DFT results

| Compound | Symmetry | Case | Method | Remark | Highest Γ-point phonon frequency [cm-1] | experiment |
|---|---|---|---|---|---|---|
| double perovskite La2MgGeO6 | - | - | DFT-HSE06 | without LO-TO splitting | 734 | - |
| TiAg2MgSe4 | I-4, no. 82 | - | SevenNet-0+D3(BJ) (machine-learned potential) | without LO-TO splitting | 303 | - |
| Pd2Co3Fe | P2/m, no. 10 | lattice parameters set to FeCo3Ni2 values | DFT-PBEsol | without LO-TO splitting | 369 | - |
| NO2 | P-1, no. 2 | - | DFT (LDA) | without LO-TO splitting | 1773 | NO2 (Im-3): highest zone-centre phonon = 1724 cm⁻¹ (Raman) |
| InZnPtTi | F-43m, no. 216 | - | DFT-HSE06 | without LO-TO splitting | 190 | - |
| SnK2BaS2Se2 | C2, no. 5 | - | PET-OMAD-S (machine-learned potential) | without LO-TO splitting | 338 | - |
| AgCuAl2Te4 | I-4 | +1% biaxial strain in the (100) plane | DFT-r2SCAN | without LO-TO splitting | 317 | - |
| Cd4SSe2Te | P3m1, no. 156 | - | DFT-PBEsol | without LO-TO splitting | 271 | - |
| β-CuCNS | P63mc, no. 186 | - | PET-OMat-S (machine-learned potential) | without LO-TO splitting | 2194 | CuCNS (3-layer polytype, R3m): highest zone-centre phonon = 2173 cm⁻¹ (powder, Raman) |
| YSF | P-6m2, no. 187 | - | DFT-PBEsol | without LO-TO splitting | 391 | - |
| ilmenite-type SnZnO3 | - | +2.4% [0001] uniaxial strain | DFT-HSE06 | without LO-TO splitting | 638 | - |
| VMgCaI6 | P312, no. 149 | - | HSE06+D3 | without LO-TO splitting | 228 | - |
| SnGa2Te | I-42d, no. 122 | - | PET-OMat-S (machine-learned potential) | without LO-TO splitting | 221 | - |
| MgB2SeS3 | Cm, no. 8 | - | DFT-HSE06 | without LO-TO splitting | 805 | - |
| MgYPt4 | F-43m | - | PET-OMat-S (machine-learned potential) | without LO-TO splitting | 242 | - |
| B2PAs | P-4m2 | - | GFN1-xTB (tight binding) | without LO-TO splitting | 743 | - |